| formula | symmetry | system | functional | remark | result | observed |
|---|---|---|---|---|---|---|
| antimony tritelluride | R-3m | - | PBE+D3(BJ) | - | lattice constant a 4.271 Å; lattice constant c 29.86 Å; density 6.614 g/cm³; mean distance to the nearest neighbour 3.034 Å | a = 4.262, c = 30.45 Å (tetradymite structure), density 6.4918 g/cm³ (powder, X-ray density, XRD Rietveld refinement) |
| Pb2SnTiO6 | I4/m | +1% biaxial strain in the (100) plane | PBE | - | calculated band gap 2.12 eV | - |
| Hf3ZrO8 | Pmm2 | -1.6% biaxial strain in the (001) plane | PET-OMat-S (machine-learned potential) | - | volume 11.0 Å³ per atom | - |
| Ge5Se2Te3 | R-3m | at 1 GPa | r2SCAN | - | volume 24.4 Å³ per atom | - |
| tin(IV) oxide | P4_2/nmc | - | GW (G₀W₀@PBE) | - | calculated smallest direct gap 2.067 eV | SnO2 (P42/mnm): band gap 3.47 eV (298 K) |
| K3B2Nb3O12 | P31m | +2.4% biaxial strain parallel to (0001) | SevenNet-l3i5 (machine-learned potential) | - | energy relative to the unstrained cell 15.08 meV/atom; mean in-plane stress, positive in tension 7.156 GPa | - |
| TmNi4B | P6/mmm | - | PBE | - | volume 12.2 Å³ per atom | volume 12.28 Å³/atom (diffraction) |
| fcc elemental iron | - | - | PBE | not the ground state | density 8.790 g/cm³; mean distance to the nearest neighbour 2.462 Å; lattice constant a 3.482 Å; mean distance from the Fe site to its 12 nearest neighbours 2.462 Å | density 7.65 g/cm³ (γ, fcc, high-temperature phase), a = 3.647 Å (γ, cF4, high-temperature phase) |
| Na2VMn2O7 | P-1 | - | PBE+U | - | energy of formation -2.11 eV per atom | - |
| WReS4 | P2_1/m | - | PET-OMAD-S (machine-learned potential) | doubtful: it includes the strain energy of another functional's geometry | energy of formation -0.64 eV per atom | - |
| W2MoReTe8 | Pm | -0.8% biaxial strain parallel to (001) | PBE+D3(BJ) | - | density of states within about 0.4 eV of the Fermi level 0.373 states/eV per atom; energy relative to the unstrained cell 1.483 meV/atom; mean in-plane stress, positive in tension -1.216 GPa | - |
| SnHf2SiO8 | Imm2 | - | HSE06@PBE | - | calculated band gap 4.37 eV | - |
| BaSrZr2O6 | Fm-3m | - | TPSS | doubtful | hole mass (harmonic mean over directions) 1.181 m_e | - |
| Rh2Pt | R32 | - | PBEsol | doubtful | density 15.64 g/cm³ | - |
| CsNbS3 | Pm-3m | - | r2SCAN | - | energy of formation -1.14 eV per atom | - |
| rock-salt InN | Fm-3m | +0.75% biaxial strain in the (001) plane | PBEsol | - | calculated band gap 0.00 eV | unstrained InN (P63mc): band gap 0.7 eV (300 K, direct) |